Simulation summary

HSE06 hybrid DFT gives AuCuZn2 [Pmmn] ((001) plane strained biaxially by -1.6%) a mean atomic volume of 14 Å³/atom. Experiment gives unstrained AuCuZn2 (Fm-3m) a volume of 14.38 Å³/atom (diffraction).
r2SCAN meta-GGA gives TiPdSi [P-62m] a mean atomic volume of 15 Å³/atom.
r2SCAN meta-GGA predicts that ordered Fe5Sn0.5Si0.5 [C2/m] has a mean atomic volume of 12 Å³/atom.
rVV10 gives CClF3 [Cmc21] (under an applied pressure of 1.5 GPa) (remark: doubtful: two programs disagree under rVV10) a mean atomic volume of 14 Å³/atom.